DFT results

According to PET-OMAD-S (machine-learned potential), ZnIn2Se4 (I-4) (-2% biaxial strain in the (001) plane) (remark: without LO-TO splitting) has an ω_max(Γ) of 221 cm^-1.
At the PET-OMAD-S (machine-learned potential) level, vacancy-ordered double perovskite HfCs2I6 (+3% biaxial strain parallel to (110)) (remark: without LO-TO splitting) shows an ω_max(Γ) of 151 cm^-1.
At the PBE level, PdCo2Ti (P4mm, no. 99) (remark: without LO-TO splitting) shows an ω_max(Γ) of 241 cm^-1.
According to rigid-ion Morse (force field), SrCaZr2O6 (I-42m) (remark: without LO-TO splitting) has an ω_max(Γ) of 950 cm^-1.
At the LDA level, MoW (Cmmm, no. 65) (remark: without LO-TO splitting) shows an ω_max(Γ) of 257 cm^-1.
According to MACE-MPA-0 (machine-learned potential), NiPd2CoGe4 (Pm, no. 6) (remark: without LO-TO splitting) has an ω_max(Γ) of 242 cm^-1.
According to PET-OMAD-S (machine-learned potential), K10N3Br (P-6m2, no. 187) (remark: without LO-TO splitting) has an ω_max(Γ) of 269 cm^-1.
According to MACE-MPA-0 (machine-learned potential), PbCaRu2O6 (I-42m) (remark: without LO-TO splitting) has an ω_max(Γ) of 582 cm^-1.
According to PBE, wurtzite InN (P63mc) (+1.5% uniaxial strain along [0001]) (remark: without LO-TO splitting) has an ω_max(Γ) of 533 cm^-1. As measured, InN (F-43m) has a highest zone-centre phonon of 457 cm⁻¹ (film, Raman scattering).
According to GFN1-xTB (tight binding), an isolated sheet of BP (remark: without LO-TO splitting) has an ω_max(Γ) of 911 cm^-1.
According to PET-OMAD-S (machine-learned potential), Ta2CSi (Pmc21, no. 26) (remark: doubtful: it relaxed to a cell whose proportions differ from the given one's by over 8%; without LO-TO splitting) has an ω_max(Γ) of 682 cm^-1.
At the PET-OMat-S (machine-learned potential) level, PbCdSeTe (R3m) (-0.8% uniaxial strain along [0001]) (remark: without LO-TO splitting) shows an ω_max(Γ) of 129 cm^-1.